Simulation summary

Crystal, Symmetry, Case, observed, Method, Remark, Volume [Å³ per atom]
MoIr3, "Pm-3m, No. 221", -, MoIr3 (P63/mmc): volume = 14.29 Å³/atom (diffraction), DFT-PBEsol, -, 14.3
Rb2ZnGeTe4, "I-42m, No. 121", -, -, PET-OMAD-S (machine-learned potential), -, 32.8
AlIn2Se2S2, "C2/m, No. 12", -, -, DFT (r2SCAN), -, 22.1
Mg2CdZnO4, "P-4m2, No. 115", +2% biaxial strain in the (001) plane, -, DFT (LDA), -, 12.5
Zr2Pt2GaAs, "I-42d, No. 122", -, -, DFT-PBEsol, -, 19.3
HfCuSn, F-43m, -, -, optB88-vdW, -, 19.8
iron monoboride (FeB), "Cmcm, No. 63", +1.2% biaxial strain in the (001) plane, "unstrained FeB (Pnma): volume = 8.23 Å³/atom (300 K, diffraction)", DFT (r2SCAN), -, 8.2
HfS, I41md, -, -, MS1, -, 16.9
Cd2Mg2S3Se, "Amm2, No. 38", -, -, DFT (r2SCAN), -, 24.8
CuAl, "Pm-3m, No. 221", +2.4% biaxial strain in the (001) plane, unstrained CuAl (C2/m): volume = 14.03 Å³/atom (diffraction), EAM (force field), -, 11.8
PbMoF6, R-3, -, -, DFT (r2SCAN), doubtful: the cell isn't fully relaxed, 17.0
ordered PtSi0.5Ge0.5, "Pmc21, No. 26", -, -, PET-OMAD-S (machine-learned potential), -, 15.5